Simulation summary

[PBEsol, at 300 K with vibrations] scheelite-type MoBaO4: PBEsol volume at room temperature including vibrational effects = 16.59 Å³/atom; vs experimental value: volume = 16.67 Å³/atom (298 K, diffraction)